{"compound": "orthorhombic IrNi3Zr4", "space_group": "Pmm2", "method": "r2SCAN meta-GGA", "optical reflectivity R at 450 nm [%]": 50, "optical reflectivity R at 550 nm [%]": 54, "optical reflectivity R at 633 nm [%]": 56, "optical reflectivity R at 650 nm [%]": 57}
{"compound": "monoclinic Y3Si2S8Br", "space_group": "C2/c", "method": "r2SCAN meta-GGA", "principal component of the electric field gradient at the silicon site [×10²¹ V/m²]": -1.05, "asymmetry parameter η of the Si EFG tensor": 0.15, "principal component of the electric field gradient at the bromine site [×10²¹ V/m²]": -12.1, "asymmetry parameter η of the Br EFG tensor": 0.35, "magnitude of the Br quadrupole coupling constant [MHz]": 90.7, "Br NQR frequency ν_NQR (highest line) [MHz]": 46.2}
{"compound": "tetragonal Sn2MgSc", "space_group": "I4/mmm", "method": "r2SCAN meta-GGA", "modulus of rigidity [GPa]": 27.9, "E [GPa]": 73.1, "Poisson coefficient": 0.31, "crystal density [g/cm^3]": 5.63, "hydrostatic bulk modulus [GPa]": 62.9, "universal elastic anisotropy (AU)": 0.86}
{"compound": "rhombohedral TbKS2", "space_group": "R-3m", "method": "HSE06 hybrid DFT", "remark": "4f levels left out", "calculated VBM–CBM gap [eV]": 3.19}
{"compound": "monoclinic Al4IrRh", "space_group": "C2/m", "method": "r2SCAN meta-GGA", "avg. Bader charge (Rh) [e]": -3.09, "avg. Bader charge (Ir) [e]": -4.08, "avg. Bader charge (Al) [e]": 1.79}
{"compound": "rhombohedral YbNaSe2", "space_group": "R-3m", "method": "r2SCAN meta-GGA", "magnetic moment per atom [μB per atom]": 0.00, "expt.": "saturation moment per atom 0.1225 μB (single crystal, in a saturating field, along c, 0.47 K, pulsed-field magnetization)"}
{"compound": "orthorhombic Nb6TaTi", "space_group": "Amm2", "method": "r2SCAN meta-GGA", "unsigned on-site spin magnetic moment (Ti, w/ SOC) [μ_B]": 0.29, "net spin magnetic moment including spin–orbit interaction [μB per formula unit]": 0.63}
{"compound": "MnGa2S4", "space_group": "I-4", "method": "r2SCAN meta-GGA", "stiffness matrix element C11 [GPa]": 63.0, "stiffness matrix element C12 [GPa]": 29.6, "stiffness matrix element C13 [GPa]": 37.6, "stiffness matrix element C33 [GPa]": 67.1, "stiffness matrix element C44 [GPa]": 36.6, "stiffness matrix element C66 [GPa]": 31.1}